Computed values

According to PBEsol, ordered Hf0.25Zr0.75O2 (No. 111) has a formation energy of -3.57 eV/atom.

According to PBEsol, cubic BaTiO3 (No. 221) ((110) plane strained biaxially by -4.5%) has a directional harmonic mean hole mass ⟨1/m_h*⟩⁻¹ of 0.552 m₀, an E(ε) − E(0) of 69.33 meV/atom and a ⟨σ_∥⟩ (tension positive) of -21.05 GPa.

According to PET-MAD-S 1.6+D3(BJ) (machine-learned potential), ferroelectric orthorhombic HfO2 (+1.6% uniaxial deformation along [010]) has an E(ε) − E(0) of 3.047 meV/atom and a σ_uniaxial (tensile > 0) of 5.591 GPa.

According to HSE06, ordered GaAs0.75P0.25 (No. 215) has a calculated lowest direct bandgap of 1.364 eV. In experiments on GaAs0.75P0.25 (alloy, F-43m), the band gap is 1.72 eV (film, photoluminescence).

According to PBE, PbVCSn (P3m1) has a net magnetic moment μ of 0.43 μB/atom.

At the revPBE+D3(BJ) level, ordered Ga0.75Al0.25As (No. 38) shows a volume of 22.6 Å^3/atom.

At the PBE level, SrPbSn2O6 (I-42m) (-1.5% uniaxial strain along [110]) shows an electron effective mass of 0.44 m₀.

At the r2SCAN level, CaCu2O4 (I41/a) shows a unit-cell edge length a of 5.717 Å, a c lattice constant of 9.426 Å, a mass per unit volume of 4.984 g cm⁻³, a mean NN distance of 1.919 Å, a shortest center-to-vertex distance in the Ca coordination polyhedron of 2.425 Å and a longest Ca bond length in the first coordination shell of 2.461 Å.